DFT results

Formula & Symmetry & Case & Method & Remark & Result & measured \\
\hline
Br2Li2ORb2 & I4/mmm & - & MACE-MPA-0 (machine-learned potential) & - & elastic constant C44 7.27 GPa; Poisson's ratio (Hill average) 0.278 & - \\
ClLiORb2 & P4/mmm & - & r2SCAN meta-GGA & - & mean electron effective mass 0.43 m_e & - \\
CN4Ta2Ti3 & P-6m2 & - & PET-OMat-S (machine-learned potential) & - & formation energy -1.20 eV/atom & - \\
F6LiRu & P312 & - & DD-RSH-CAM & - & net magnetic moment 0.38 μB/atom & - \\
KLaO6Ti2 & C2/m & -1% uniaxial strain parallel to [010] & r2SCAN meta-GGA & - & static dielectric constant 16.0 & - \\
Co3FeNi2 & P2/m & - & EAM (force field) & without LO-TO splitting & highest zone-center phonon frequency 315 cm-1 & - \\
Y2Ag2Se3S & Cm & at 2 GPa & GAM & - & volume 26.2 Å³/atom & - \\
rock-salt gallium(II) telluride & Fm-3m & (001) biaxial strain, ε∥ = +2.25%, ε⊥ = 0 & DFT-LDA & without LO-TO splitting & highest zone-center phonon frequency 99 cm-1 & unstrained GaTe (monoclinic, C2/m): highest zone-centre phonon 283.8 cm⁻¹ (angle-resolved polarized Raman) \\
HfIn4Ta & P4/mmm & ε_biax = -2% in the (001) plane & rev-vdW-DF2 & - & volume 21.9 Å³/atom & - \\
Cu2ZnSiSSe3 & Cm & +1.6% biaxial strain in the (001) plane & HSE06 hybrid DFT & - & volume 20.9 Å³/atom & - \\
F6KNaTi & P312 & ε_biax = +3% in the (10-10) plane & r2SCAN meta-GGA & - & static dielectric constant 5.6 & - \\
AsGa2In3N4 & R3m & +1.5% uniaxial strain parallel to [0001] & MS-B86bl & - & density of states within about 0.2 eV of the Fermi level 0.040 states/eV per atom & - \\
akimotoite (MgSiO3) & R-3 & - & rev-vdW-DF2 & - & lowest optical phonon at the zone centre (negative if imaginary) 283.0 cm⁻¹; mean lattice thermal conductivity at 300 K 24.14 W/(m K); lattice thermal conductivity across the c axis at 300 K 26.39 W/(m K); mean lattice thermal conductivity at 300 K with a single isotope of each element 24.58 W/(m K) & MgSiO3 (enstatite, Pbca): thermal conductivity 4.5 W/(m K) (298 K, average of literature measurements, mostly 20-35 C), thermal conductivity 4.34 W/(m K) (293 K) \\
Au2Nb2W & I4/mmm & - & r2SCAN meta-GGA & - & formation energy -0.14 eV/atom & - \\
In2Al2P3As & R3m & - & TM & - & formation energy -0.30 eV/atom & - \\
In4SSe3 & R3m & +1% uniaxial strain parallel to [11-20] & rVV10 & doubtful: the gap is so narrow that the bands may be crossed or inverted & calculated band gap 0.12 eV & - \\
BIn3N3P & P3m1 & ε_biax = +2% in the (11-20) plane & MACE-MPA-0 (machine-learned potential) & - & energy relative to the unstrained cell 6.586 meV/atom; mean in-plane stress, positive in tension 3.389 GPa & - \\
Ag4AuSn & C2/m & - & GAM & - & density of states within about 0.2 eV of the Fermi level 0.280 states/eV per atom & - \\
GeScSe3 & Cmc21 & (010) biaxial strain, ε∥ = +1%, ε⊥ = 0 & DFT-LDA & - & density of states within about 0.2 eV of the Fermi level 0.290 states/eV per atom & - \\
Al2GaZr & I4/mmm & external pressure of 5 GPa & HSE06 hybrid DFT & - & lowest optical phonon at the zone centre (negative if imaginary) 87.11 cm⁻¹ & - \\
AlC2O6Rb & R-3 & - & DFT-LDA & - & formation energy -2.24 eV/atom & - \\
Ba2Nb2O7 & C2/m & external pressure of 12 GPa & HSE06 hybrid DFT & - & calculated smallest direct gap 4.494 eV & - \\
NaBaLaCl6 & P3 & - & HSE06 hybrid DFT & - & calculated band gap 6.15 eV & - \\
Hf3TaN3 & R3m & on the lattice of Hf3ZrN3 & r2SCAN meta-GGA & - & calculated band gap 0.00 eV & - \\